Simulation summary

CaPb2Br6, sheet | WC | ionization energy 7.0 eV
In5PAs2Sb2 [No. 119] | PBEsol | formation energy -0.1 eV per atom
FeCo4Ni8 [C2/m] | HISS | theoretical band gap 0.0 eV
Ni5Si2 [No. 66] | HSE03 | density of states within about 0.4 eV of the Fermi level 0.360 states/eV per atom
ScCo6Ge4Si2 [No. 191], (10-11) face, 3.7 Å film | r2SCAN | work function 4.7 eV
Mg3Rh3In [No. 166] | LDA | density of states within about 0.4 eV of the Fermi level 0.307 states/eV per atom
GaAl2P3 [P3m1], neutral Al-on-P antisite (site 2 of 6), 48-atom cell | PBEsol (remark: doubtful) | net spin moment of the cell 0.222 μB | largest spin moment on one atom 0.030 μB
Bi2Te3-type In2Te3 [No. 166], substitutional Re on the In site (Re_In), 1 in 14 | SevenNet-0 (machine-learned potential) (remark: doubtful: it includes the strain energy of another functional's geometry) | substitution energy 0.6 eV
KYGeS4 [No. 4], substitutional P on the S site (P_S) (site 3 of 4), 1 in 16 | r²SCAN+rVV10 | net spin moment of the cell 1 μB | largest spin moment on one atom 0.357 μB
Zr2TiS4Se2 [Cm], neutral S vacancy (site 4 of 4), 36-atom cell, from the pure elements | SevenNet-l3i5 (machine-learned potential) (remark: doubtful: it includes the strain energy of another functional's geometry) | formation energy 2.3 eV
Cr23C6 [No. 225] | WC | density of states within about 0.4 eV of the Fermi level 0.844 states/eV per atom
In3AsSb2 [No. 12], (100) face, 9.1 Å film | optB88-vdW (remark: doubtful: it includes the strain energy of another functional's geometry) | surface energy 0.4 J/m²
ZrOHBr [No. 160] | HSE06+D3 | theoretical band gap 4.6 eV
Pt7Cu5 [No. 25], neutral vacancy on the Cu sublattice (V_Cu) (next to 6 Cu and 6 Pt), 36-atom cell, Cu-rich | LDA (remark: doubtful: it includes the strain energy of another functional's geometry) | formation energy 1.7 eV
CrPd4, (001) film, about 8 Å thick | HSE06 (remark: not the ground state) | work function 4.8 eV
La3Rh9P2 [No. 164], neutral vacancy on the La sublattice (V_La) (site 2 of 2), 28-atom cell | r2SCAN | density of states within about 0.4 eV of the Fermi level 0.769 states/eV per atom
SrCuInSe3 [P21/m], (010) surface, 6.1 Å film | HISS+SOC | electron affinity 3.1 eV
CoPt3 [No. 47] | vdW-DF | magnetic moment 0.7 μB per atom; vs experiment: Co0.25Pt0.75 (Pm-3m): saturation moment per atom = 0.61 μB
SrZn3 [No. 166], (11-20) face, 4.3 Å film | r2SCAN | surface energy 0.8 J/m²
MgNi2Si2 [I4/mmm], (100) surface, 9.5 Å film | PBEsol | work function 4.6 eV
MnS6F2 [No. 12], sheet, 1 layer | HSE12s (remark: not the ground state) | electron affinity 3.6 eV
SrCa2In2Ge [No. 63] | rev-vdW-DF2 | density of states within about 0.4 eV of the Fermi level 0.508 states/eV per atom
MgZnSe2 [No. 122], substitutional Ag on the Mg site (Ag_Mg), 1 in 8 | MACE-MPA-0 (machine-learned potential) | substitution energy 2.5 eV
CsRbCd2Sb2 [No. 99], substitutional Te on the Sb site (Te_Sb) (site 1 of 2), 1 in 8 | TM | density of states within about 0.4 eV of the Fermi level 0.111 states/eV per atom
Pd2CuAl4 [P4/mmm], Cd substituting for Al, 1 in 16 | BEEF-vdW | density of states within about 0.4 eV of the Fermi level 0.308 states/eV per atom
Zr2AuZn [P4/mmm], neutral Au-on-Zn antisite, 32-atom cell, from the pure elements | r²SCAN+SOC (remark: doubtful: it includes the strain energy of another functional's geometry) | formation energy -0.5 eV
Ba2LaTaO6 [No. 12], substitutional Sc on the Ta site (Sc_Ta), 1 in 4 | HSE06 | theoretical widest gap near the Fermi level 4.255 eV | theoretical gap between filled and empty levels 0.175 eV | net spin moment of the cell 2 μB | largest spin moment on one atom 0.371 μB
Mo2S3Se [Pmc21] | r²SCAN+D3(BJ) | theoretical smallest direct gap 1.560 eV
Rh5Cu [P4/mmm], (101) surface, 7.8 Å film | HSE06 | density of states within about 0.2 eV of the Fermi level 0.878 states/eV per atom
MgPd3P [No. 11], (010) face, 7.8 Å film | r²SCAN+rVV10 | density of states within about 0.2 eV of the Fermi level 0.508 states/eV per atom
Ca3PdCu [No. 11], (010) face, 4.2 Å film | r²SCAN+SOC | work function 2.7 eV
LaZnAl [C2/m], (100) surface, 7.6 Å film | r²SCAN+SOC | density of states within about 0.2 eV of the Fermi level 0.743 states/eV per atom